According to PBEsol, Pd3Cu2 in R-3m, rhombohedral has a near-Fermi-level density of states (DOS, window half-width ≈ 0.2 eV) of 0.909 states/eV per atom, a G_VRH of 67.41 GPa, an E_VRH of 180.9 GPa, a second-order elastic constant C11 of 302.3 GPa, a second-order elastic constant C12 of 139.4 GPa and a second-order elastic constant C13 of 128.7 GPa.
According to PBEsol, H4SnNI3 in R3, rhombohedral has a directionally averaged hole effective mass (harmonic mean) of 0.156 mₑ.
At the HSE06 level, Pb3Sn2SSe4 in R3m (-4.5% biaxial strain in the (0001) plane) shows a calculated band gap Eg of 0.00 eV.
According to evGW@r²SCAN, HgF2 in Pnma has a calculated band gap Eg of 3.42 eV.
At the vdW-DF-cx level, Zr3SSe3Te2 in P3m1, trigonal ((0001) in-plane biaxial strain of +2.4%, no out-of-plane cell relaxation) shows a near-Fermi-level density of states (DOS, window half-width ≈ 0.2 eV) of 0.225 states/eV per atom, an energy difference ΔE with respect to the unstrained lattice of 9.969 meV atom⁻¹ and a mean in-plane stress (negative in compression) of 2.622 GPa.
At the r2SCAN level, Sr3RuFe2O9 in P-3m1, trigonal ((11-20) in-plane biaxial strain of +1%) shows a magnetization M of 0.77 μ_B/atom.
According to Stillinger-Weber (force field), Zn7STe6 in I-4m2 has a V/N of 27.0 Å³/atom.
At the r2SCAN level, Y3InS6 in Cmc21 shows a V/N of 23.6 Å³/atom.
At the LDA level, HfPd4Zn in F-43m, cubic shows a near-Fermi-level density of states (DOS, window half-width ≈ 0.2 eV) of 0.572 states/eV per atom.
At the vdW-DF-C09 level, MoGa in Pm-3m, cubic shows a near-Fermi-level density of states (DOS, window half-width ≈ 0.2 eV) of 0.918 states/eV per atom and a mean magnitude of the group velocity on the Fermi surface of 5.403 10⁵ m/s.
According to BEEF-vdW, GaAlBi2 in Pmm2, orthorhombic ((001) in-plane biaxial strain of +1.5%) has a V/N of 34.8 Å³/atom.
According to PBEsol+D3, C12H14N4O6Hg in P-1, triclinic (constrained to the C12H14N4O6Zn lattice) has an average electron effective mass of 1.90 mₑ.
At the rev-vdW-DF2 level, Zn2In2S5 in R3m, rhombohedral ((11-20) in-plane biaxial strain of -0.75%) shows a V/N of 22.0 Å³/atom. Experiment gives unstrained Zn2In2S5 (R3m) a volume of 22.00 Å³/atom (diffraction).
According to HSE06, Au4Al5 in P-1 has a near-Fermi-level density of states (DOS, window half-width ≈ 0.2 eV) of 0.226 states/eV per atom.
At the r2SCAN level, AuPd2CuSn2 in P3m1, trigonal (uniaxial [1-100] strain of +0.5%) shows a near-Fermi-level density of states (DOS, window half-width ≈ 0.2 eV) of 0.299 states/eV per atom, an energy difference ΔE with respect to the unstrained lattice of -0.127 meV atom⁻¹ and a uniaxial stress (tension positive) of -0.719 GPa.
According to MACE-MPA-0 (machine-learned potential), Ti5WRu4 in P4/mmm (at 4 GPa) has a V/N of 14.6 Å³/atom.